PdSnTeSe3 [P21], -2% axial strain in the [010] direction by PET-MAD-S 1.6 (machine-learned potential) -> cell volume per atom 27.3 Å³ per atom
La2RhPdB2N2 [P-4m2] by HSE12 -> cell volume per atom 14.0 Å³ per atom
InSbS2 [C2/m] by GGA-PBEsol -> formation energy -0.38 eV per atom
InAl7As7Bi [Cm] by r²SCAN -> formation energy -0.51 eV per atom
Ba4Cu8SnBiAs6 [I-42m], constrained to the Ba4Ag8SnBiAs6 lattice by GAM -> D(E) averaged from about 0.4 eV below to about 0.4 eV above E_F 0.373 states/eV per atom
TaPd3 intermetallic [Pmmn] by DFT-LDA -> formation energy -0.52 eV per atom; vs measured: TaPd3 (I4/mmm): formation enthalpy = -144.4 kJ/mol (direct synthesis calorimetry at 1473 K)
C6H6N2O5 [P21/c], under 4 GPa pressure by rVV10 -> average electron effective mass 6.06 m0
C48H20Cl4 [P-1] by rVV10 -> average electron effective mass 6.16 m0